First-principles data

| Formula | Space group | Case | Method | Theoretical minimum direct energy gap [eV] | experiment |
|---|---|---|---|---|---|
| ScInAl2N4 | C2/m | - | vdW-DF-cx | 2.094 | - |
| BeHg3S4 | I-42m | - | r²SCAN0+SOC | 2.291 | - |
| MgTiF6 | Fm-3m | - | hybrid DFT (HSE06) | 6.844 | - |
| HgCd<sub>2</sub>MgTe<sub>4</sub> | I-42m | - | hybrid DFT (HSE06) | 1.529 | - |
| Ga2S3 | Imm2 | - | PBEsol+D3 | 1.452 | Ga2S3 (monoclinic, Cc): band gap 3.05 eV (single crystal, 300 K, thermoreflectance) |
| CaKI<sub>2</sub>Br | P1 | +2% biaxial strain in the (001) plane | r²SCAN+D4+SOC | 4.462 | - |
| Al<sub>2</sub>NP | P3m1 | - | hybrid DFT (HSE06) | 0.612 | - |
| Al<sub>4</sub>C<sub>2</sub>SSe | I-4 | - | DFT (r2SCAN) | 1.865 | - |